Simulation summary

Cu2CdGeS2Te2 (space group Fmm2), on the lattice of Cu2CdSnS2Te2
functional: DFT (LDA)
calculated band gap: 0.00 eV

Cu2Te2S (space group C2/m), -3% biaxial strain in the (001) plane
functional: DFT (r2SCAN)
calculated band gap: 0.00 eV

Ca2SnO4 (space group Pbam)
functional: RS-DDH
calculated band gap: 5.40 eV
measured: band gap = 5.05 eV

CaP2O6 (space group C2/m)
functional: DFT (r2SCAN)
calculated band gap: 5.97 eV

VTaRh6 (space group P4/mmm)
functional: PBEsol+SOC
calculated band gap: 0.00 eV

Zr6Al2P (space group P-62m)
functional: hybrid DFT (HSE06)
calculated band gap: 0.00 eV

NaCuHgSnSe4 (space group I-4)
functional: SCAN0
calculated band gap: 1.53 eV

Cd2SnO4 (space group Pbam), +1.2% shear strain between [001] and [010]
functional: DFT (LDA)
calculated band gap: 0.51 eV

Ta3Ir4Cu (space group Pmmm)
functional: hybrid DFT (HSE06)
calculated band gap: 0.00 eV

MgZn2O3 (space group Cmc21)
functional: HISS+SOC
calculated band gap: 4.08 eV
measured: MgZn2O3 (alloy, P63mc): band gap = 3.99 eV (film, optical transmission)

Co2Ag3 (space group R-3m)
functional: HISS
remark: doubtful: it relaxed to a cell whose proportions differ from the given one's by over 8%
calculated band gap: 0.00 eV

AgNaSn2Cl6 (space group R3)
functional: N12-SX
calculated band gap: 4.36 eV

Cs2RbBr3F6 (space group C2/m)
functional: hybrid DFT (HSE06)
calculated band gap: 4.82 eV

C11b Cr2Al, -1% uniaxial strain along [100]
functional: DFT (r2SCAN)
calculated band gap: 0.00 eV

GaRh3 (space group I4/mmm)
functional: HISS
calculated band gap: 0.00 eV

Ti2CuAl (space group P4/mmm)
functional: hybrid DFT (HSE06)
calculated band gap: 0.00 eV